How well do first-principles methods describe Ca3Ge2P4 (P21/c)?

### Volume
| source | value | notes |
|---|---|---|
| r²SCAN+rVV10 | 22.41 Å³/atom | calculated |
| r²SCAN | 22.67 Å³/atom | calculated |
| lab | 22.60 Å³/atom | diffraction |